DFT results

evGW@r²SCAN run on Al2CuLiTe4 [I-4] finished: calculated E_gap = 2.82 eV
HISS run on CrCaOSe [Pmn2_1], using the CaCrOS cell parameters (remark: doubtful) finished: calculated E_gap = 2.01 eV
HSE06 run on IrAsTe [P213] finished: calculated E_gap = 1.47 eV
HSEsol+SOC run on TiZr2Ca3N6 [C2/m] finished: calculated E_gap = 1.10 eV
WC run on Lu2LiO3H [Immm] finished: calculated E_gap = 1.92 eV
HSE06@PBE run on YNaCs2Br6 [Fm-3m], using the Cs2NaYCl6 cell parameters finished: calculated E_gap = 5.50 eV
r²SCAN0 run on Al3P2As [C222] finished: calculated E_gap = 2.87 eV
DSH run on iodine trifluoride [Cmc2_1], at a pressure of 4 GPa finished: calculated E_gap = 4.17 eV
PBEsol run on HgBeGeS4 [I-4], using the BeHgGeSe4 cell parameters finished: calculated E_gap = 1.21 eV
HSE06 run on ZnCaLi2Rb2Se4 [C222], sheared by +3.38% between the [010] and [001] axes finished: calculated E_gap = 3.05 eV
vdW-DF-cx run on SnAu2Zn [Fm-3m] finished: calculated E_gap = 0.00 eV
HSE06+D3 run on 3R-molybdenum diselenide, under uniaxial strain of -3% in the [11-20] direction finished: calculated E_gap = 1.51 eV [measured: MoSe2 (3-layer polytype, R3m): optical gap = 1.4 eV (nanostructure, 2 layers, 4 K, photoluminescence)]